ordered Cd0.5Mg0.5Cl2 (C2/m, monoclinic), nanosheet, 5 ML by PBEsol+D3(BJ) -> CBM effective mass 0.39 m0
Ti$_2$NCl (P$\bar{6}$m2, no. 187), (11$\bar{2}$0) surface plane, 9.0 Å thick by PBE -> work function φ 3.40 eV
K2PdC2 (P-3m1), neutral C interstitial, 30-atom cell, from the pure elements by r2SCAN (remark: doubtful) -> E$_{form}$ 3.21 eV
SrGaSiH (P3m1, no. 156) by HSE06@PBE -> calculated band-gap energy 0.99 eV
CoNi$_2$Al$_3$ (P$\bar{3}$m1, no. 164), copper dopant on a cobalt site, 1/6 substitution by PBEsol -> substitution energy E$_{sub}$ 0.49 eV
Li2Sn5 (P4/mbm) by PBEsol -> a 10.21 Å, lattice parameter c 3.077 Å, ρ 6.284 g/cm3, nearest-neighbor distance averaged over all atoms 2.993 Å, minimum nearest-neighbour distance 2.940 Å [lab value: a = 10.274, c = 3.125 Å (diffraction)]
Sr$_6$GaN$_5$ (P6$_3$/mcm, no. 193), neutral strontium vacancy, supercell of 24 atoms by PBE -> total spin moment m$_s$ of the cell 2 Bohr magnetons, maximum local spin moment 0.445 Bohr magnetons
HgCdSTe (P$\bar{4}$m2, no. 115), neutral mercury vacancy, 32-atom supercell, referenced to the pure elements by r2SCAN (remark: doubtful) -> E$_{form}$ 1.75 eV
Ta (Im-3m), (110) surface, 9.3 Å film by PBEsol -> nearest-neighbor distance averaged over all atoms 2.756 Å, slab thickness between the outermost nuclei 6.747 Å, minimum nearest-neighbour distance 2.756 Å
Sc$_2$AlGaO$_6$ (R3, no. 146) by SevenNet-0+D3(BJ) (machine-learned potential) -> bulk modulus 186 GPa
Ru (ruthenium metal), (0001) surface plane, 6.4 Å thick by r2SCAN (remark: doubtful: it includes the strain energy of another functional's geometry) -> surface formation energy 2.68 J/m2
alumotantite (aluminium tantalate), neutral oxygen vacancy (next to 1 Al and 2 Ta), 48-atom supercell, referenced to the pure elements by SevenNet-0 (machine-learned potential) -> E$_{form}$ 4.92 eV